Computed values

monoclinic InAl3PAs3 (Pm)
functional: GGA-PBEsol
atomic volume: 23 A^3/atom

monoclinic MgCdZnO3 (magnesium cadmium zinc oxide) (Cm), +1.5% (001) biaxial strain
functional: r²SCAN
atomic volume: 13 A^3/atom

open-framework Si (Si24) (Cmcm), at 8 GPa
functional: GFN1-xTB (tight binding)
atomic volume: 22 A^3/atom
lab value: Si (Fd-3m) at ambient pressure: volume 20.02 Å³/atom (diffraction)

NiCu2Zn (P4/mmm), +3% uniaxial strain along [001]
functional: GGA-PBEsol
atomic volume: 12 A^3/atom
lab value: unstrained NiCu2Zn (P4/mmm): volume 12.01 Å³/atom (diffraction)

C15 MgZn2
functional: GGA-PBE
atomic volume: 16 A^3/atom
lab value: MgZn2 (P63/mmc): volume 16.23 Å³/atom (diffraction)

orthorhombic Pb3S2Te (Cmmm)
functional: PET-OMat-S (machine-learned potential)
atomic volume: 30 A^3/atom

KLaTi2O6 (P4/mmm)
functional: r²SCAN
atomic volume: 12 A^3/atom

rhombohedral Cs2CdTe2O6 (R-3m)
functional: GGA-PBEsol
atomic volume: 20 A^3/atom